Computed values

HSE06 hybrid DFT run on ordered MgSnP1.5As0.5 in C2 finished: elastic Debye temperature = 315.1 K
PET-MAD-S 1.6 (machine-learned potential) run on SrMgAg5 in I-4m2, -1% (001) biaxial strain finished: volume = 20.5 Å³ per atom
r2SCAN meta-GGA run on WC in P4/nmm, +1.5% (100) biaxial strain finished: volume = 10.7 Å³ per atom [measured: unstrained WC (P-6m2): volume = 10.38 Å³/atom (diffraction)]
r2SCAN meta-GGA run on Bi2O3 in P31c finished: volume = 16.0 Å³ per atom [measured: Bi2O3 (P-421c): volume = 16.88 Å³/atom (diffraction)]
revTPSS run on Heusler Co2FeIn in Fm-3m finished: theoretical band gap = 0.00 eV
PET-OMat-S (machine-learned potential) run on Ru3Co4Sn2 in P-3m1 (remark: not the ground state) finished: lowest optical phonon at the zone centre (negative if imaginary) = 64.56 cm⁻¹
rev-vdW-DF2 run on MgAl2S4 in R-3m finished: bulk modulus = 42 GPa
HSE06 hybrid DFT run on ordered Mg0.5Zn0.5S0.25Se0.5Te0.25 in Amm2 finished: theoretical smallest direct gap = 1.937 eV, median energy of the optical transitions = 6.681 eV
DFT-LDA run on ordered BeHg0.5Zn0.5Se0.5Te1.5 in Pmm2 finished: energy of formation = -0.35 eV per atom
PBEsol+DMFT run on CoNiAl in P3m1 finished: largest lasting moment of a d shell in the paramagnet = 1.040 μB, largest instantaneous moment of a d shell = 1.692 μB, mass enhancement of the quasiparticles = 2.245
r2SCAN meta-GGA run on Ba2LaRuO6 in R-3, under uniaxial strain of +0.8% in the [1-100] direction finished: largest spin moment on one atom = 2.099 μB, energy relative to the unstrained cell = 0.073 meV/atom, uniaxial stress, positive in tension = 0.648 GPa [measured: unstrained Ba2LaRuO6 (P-1): ordered moment = 1.96 μB (powder, for Ru, neutron diffraction)]
r2SCAN meta-GGA run on Sb2STe2 in Cm finished: hole mass (harmonic mean over directions) = 0.365 m_e
BEEF-vdW run on CO2-III in Cmce (remark: without LO-TO splitting) finished: top optical phonon = 2359 cm⁻¹ [measured: CO2 (alpha-CO2 (cubic), Pa-3): highest zone-centre phonon = 2344 cm⁻¹ (film, 65 K, infrared transmission spectroscopy)]
DFT (PBEsol) run on PuPt2Si2 in P4/nmm, +1.5% (001) biaxial strain (remark: not the ground state) finished: net moment = 1.07 μB per atom
r2SCAN meta-GGA run on B19 TiAu in Pmma, at 7.5 GPa finished: density of states within about 0.2 eV of the Fermi level = 0.621 states/eV per atom, mean Fermi velocity = 4.028 10⁵ m/s, spin polarisation near the Fermi level = 32.46 %, largest spin moment on one atom = 0.857 μB [measured: TiAu (orthorhombic Pmma) at ambient pressure: ordered moment = 0.15 μB (for Ti, neutron diffraction)]
r2SCAN meta-GGA run on ordered NaAl0.5Ga0.5S0.5Se1.5 in P1 finished: mean electron mass = 0.27 electron masses
HSE06 hybrid DFT run on Co7CuN2 in P4/mmm finished: largest spin moment on one atom = 2.038 μB
r2SCAN meta-GGA run on Si2C3 in C2/m, under uniaxial strain of +2% in the [100] direction finished: volume = 10.1 Å³ per atom
PET-OMat-S (machine-learned potential) run on Ag2CoSiTe4 in I-4 (remark: not the ground state) finished: lowest optical phonon at the zone centre (negative if imaginary) = 36.07 cm⁻¹
rev-vdW-DF2 run on Pt3ZrTeSe7 in P3m1 finished: volume = 22.5 Å³ per atom
r²SCAN+rVV10 run on V2MoSe6 in P-6m2, under uniaxial strain of -1% in the [11-20] direction (remark: doubtful: the gap is so narrow that the bands may be crossed or inverted) finished: theoretical band gap = 0.09 eV
N12 run on WV2S2Se4 in P3m1 (remark: doubtful: it includes the strain energy of another functional's geometry) finished: energy of formation = -0.72 eV per atom
r2SCAN meta-GGA run on FeCoSi in P63/mmc (remark: doubtful) finished: energy of formation = -0.26 eV per atom
DFT (PBEsol) run on ordered Mg0.25Hg0.25Zn0.25Cd0.25S in Cm finished: mean electron mass = 0.13 electron masses